According to PBEsol, Ga7 P1 Sb6 (I4̄m2, #119) (remark: without LO-TO splitting) has an ω_max(Γ) of 305 cm⁻¹.
At the WC level, Ga1 Na1 O2 (R3̄m, #166) shows an onset energy of strong light absorption (abs. coeff. 10/μm) of 2.597 eV, a power reflection coefficient at 589 nm of 15.01 %, a n at 589 nm of 2.227, an Im(ñ) at 589 nm of 0.261, a n at 193 nm of 1.922 and an Im(ñ) at 193 nm of 0.525.
According to HSE06, As4 In7 P3 (R3m, #160) has an electron band mass of 0.04 m₀.
According to PBEsol, Rh5Sn (Cmmm) has a compression modulus of 250 GPa.
At the r²SCAN level, Ga1 In1 N4 Sc2 (Cmmm, #65) (+1.2% isotropic strain within the (100) plane) shows an energy relative to the unstrained structure of 4.300 meV atom⁻¹ and a mean in-plane stress (negative in compression) of 5.247 GPa.
At the HSE06 level, rock-salt LaSe (Fm3̄m, #225) shows a DOS near E_F (about ±0.4 eV) of 0.401 states/eV per atom.
According to optB88-vdW, 3R-WSe2 (R3m) (+0.5% biaxial strain in the (0001) plane) has an energy relative to the unstrained structure of 0.675 meV atom⁻¹ and a mean in-plane stress (negative in compression) of 0.979 GPa.
At the LDA level, Be4 Cs1 P3 (P4/mmm, #123) (at p = 16 GPa) shows a calculated minimum direct band gap of 0.256 eV.
According to HSEsol+SOC, Au1 Ba1 Si1 Zn2 (I4mm, #107) has a calculated E_gap of 0.00 eV.
At the r²SCAN level, Al1 Ga1 N2 (Pmmn, #59) (shear strain of +1.5% between the [010] and [001] directions) shows a wavenumber of the lowest-lying optical phonon at the Brillouin zone centre (negative if imaginary) of 168.2 cm⁻¹, an average lattice thermal conductivity at 300 K of 18.55 W m⁻¹ K⁻¹ and a direction-averaged lattice contribution to the thermal conductivity at 300 K with every element isotopically pure of 18.67 W m⁻¹ K⁻¹.
According to HISS, Al6 Lu2 Pd1 (P3̄m1, #164) has a DOS near E_F (about ±0.2 eV) of 0.355 states/eV per atom.
At the BLYP level, Ca4Bi2O (I4/mmm) shows a cell volume per atom of 27.9 Å³/atom.
According to PET-MAD-S 1.6 (machine-learned potential), B8 AlAs (remark: without LO-TO splitting) has an ω_max(Γ) of 387 cm⁻¹. In experiments on AlAs (zinc blende, F-43m), the highest zone-centre phonon is 363 cm⁻¹ (Raman).
According to r²SCAN, tetragonal Cu₂CdGeSe₄ has a Hill-averaged shear modulus G_H of 25.06 GPa, a Hill-averaged Young's modulus of 66.56 GPa, a stiffness matrix element C11 of 87.05 GPa, a stiffness matrix element C12 of 55.82 GPa and a stiffness matrix element C13 of 53.71 GPa.
At the PBEsol level, Al5 Co4 Si3 (P4̄3m, #215) shows a compression modulus of 148 GPa.
According to HSE06, As2 Ga6 In1 P5 (R3m, #160) (-0.75% [112̄0] uniaxial strain) has a calculated minimum direct band gap of 1.268 eV, an energy relative to the unstrained structure of 0.505 meV atom⁻¹ and a σ (uniaxial, tension positive) of -0.993 GPa.
According to r²SCAN, Cd1 Hg1 S1 Te1 (Pm, #6) has a maximum zone-centre vibrational frequency of the computational cell of 259.3 cm⁻¹.
At the HSE06 level, C1 Mn1 N2 (R3̄m, #166) shows an enthalpy of formation of -0.29 eV/atom.
At the r²SCAN+D3(BJ) level, Ta2RuCu (Cmmm) shows a cell volume per atom of 15.1 Å³/atom.
At the HISS level, Al2 Cu1 Mo1 (P4/mmm, #123) shows a wavenumber of the lowest-lying optical phonon at the Brillouin zone centre (negative if imaginary) of 177.1 cm⁻¹.
According to PBEsol, La1 Pd3 Si1 (P4mm, #99) has a compression modulus of 131 GPa.
According to B3LYP, Cd2ZnTe3 (P3m1) (+1% biaxial strain in the (0001) plane) has a calculated minimum direct band gap of 1.707 eV.
At the optPBE-vdW level, C2 N4 Ti3 V3 (P3m1, #156) shows a DOS near E_F (about ±0.4 eV) of 0.516 states/eV per atom.
At the r²SCAN level, Cu2InAlS3Se (P1) shows a calculated minimum direct band gap of 1.029 eV.
At the LDA level, La3Fe6Si2Ge (C2/m) shows a total magnetic moment per atom of 0.77 μB per atom.
According to r²SCAN, Si5 Sn1 (P3m1, #156) (+1.5% isotropic strain within the (0001) plane) has an energy relative to the unstrained structure of 5.889 meV atom⁻¹ and a mean in-plane stress (negative in compression) of 2.754 GPa.
According to r²SCAN, C1 Si1 (P4̄m2, #115) has an enthalpy of formation of 0.56 eV/atom. In experiments on C1 Si1 (β, cubic, F-43m), the formation enthalpy is -65.3 kJ/mol (298 K).
According to r²SCAN, Cs1 F2 K1 (R3̄m, #166) has a calculated E_gap of 6.51 eV.
According to PBEsol, In3GaAl2As6 (P3m1) has a wavenumber of the lowest-lying optical phonon at the Brillouin zone centre (negative if imaginary) of 29.98 cm⁻¹.
At the r²SCAN level, Al1 Lu1 N4 Sc2 (R3m, #160) shows a cell volume per atom of 11.1 Å³/atom.
At the rVV10 level, Be1 C8 Mg3 (Immm, #71) shows an electron band mass of 0.43 m₀.
According to PBEsol, Ti3Mn (Immm) (at 4.5 GPa) has a cell volume per atom of 14.3 Å³/atom.